With r²SCAN, we obtain for Cu$_{2}$ZnSiTeSe$_{3}$(010) surface (P1) an E$_{surf}$ of 0.38 J/m². Calculations on CoPd$_{5}$ (Cmmm) with phonons alone in PBEsol, with the spins held in order, at 300 K yield an electronic mean free path ℓ (300 K, phonon scattering only) of 35.8 nm and an intrinsic (phonon-limited) resistivity ρ at room temperature of 5.00 micro-ohm cm. Calculations on Sr$_{3}$AlAs$_{3}$(001) surface (Cmce) with r²SCAN+rVV10 yield an ionization potential (IP) of 3.59 eV. With r²SCAN, we obtain for ZnBe$_{2}$S$_{3}$ (Fdd2) a theoretical bandgap energy of 3.57 eV. With Boltzmann equation in r²SCAN, we obtain for Na$_{2}$ZnRhO$_{4}$ (P2/m) a fraction of the phonon thermal conductivity carried by interband tunneling at room temperature (r2SCAN BTE) of 4.90 % and a mean phonon Γ/ω (r2SCAN, 300 K) of 2.6 %. Calculations on Ti$_{4}$MoN$_{4}$ (I4/m) with PBEsol yield a resistivity of a square wire of width 8 nm at room temperature of 32.8 micro-ohm cm. With r²SCAN, we obtain for orthorhombic Ga1 Pd2 Pr1 (Pnma, No. 62) a bulk modulus K of 107 GPa. With r²SCAN+rVV10, we obtain for Li$_{2}$MgGeTe$_{4}$(102) surface (I$\bar{4}$) an E$_{surf}$ of 0.49 J/m². With r²SCAN, Reuss's bound at 300 K, we obtain for FeCoSi$_{2}$ (P2$_{1}$) a bulk modulus (Reuss bound) at room temperature calculated with r²SCAN of 218.3 GPa. With r²SCAN+rVV10, we obtain for CsBeSbSe$_{3}$ (P2$_{1}$/c) a density of 4.50 g/cm^3, an energy relative to competing phases of 33 meV/atom and an atomization energy per atom of 3.44 eV/atom. Calculations on CaMg$_{3}$Zn (P2$_{1}$/m) with r²SCAN yield a shear modulus of elasticity of 18 GPa and a modulus of elasticity of 47 GPa. Calculations on NbSi$_{2}$ (Cmcm) with r²SCAN yield a ΔE$_{f}$ of -0.40 eV/atom. When NbSi2 (P6222) is measured, the formation enthalpy is -161 kJ/mol (give or take 0.017, at 298 K). With r²SCAN, we obtain for Ta$_{5}$Al$_{3}$B (P6$_{3}$/mcm) a bulk modulus K of 195 GPa. With r²SCAN, we obtain for ZrNb$_{3}$In$_{2}$C$_{2}$ (P3m1) a product λ⟨ω²⟩ of EPC constant and mean square phonon frequency in r2SCAN, with any SOC correction of 339 meV² and a logarithmically averaged phonon energy ħω_log of 22.9 meV. Calculations on MgCd$_{4}$Te$_{5}$ (I$\bar{4}$m2) with r²SCAN yield a r2SCAN electron-phonon coupling constant λ at a doping of 0.05 holes per atom of 0.178, a r2SCAN logarithmically averaged phonon energy ħω_log at a doping of 0.05 holes per atom of 6.5 meV, a r2SCAN-based critical temperature for superconductivity in anisotropic theory under p-type doping of 0.05 holes per atom of 0.0 K and a r2SCAN superconducting transition temperature at a doping of 0.05 holes per atom of 0.0 K. Calculations on Dy$_{2}$RhGa$_{3}$(31$\bar{2}$) surface (Cm) with r²SCAN yield an E$_{surf}$ of 1.24 J/m².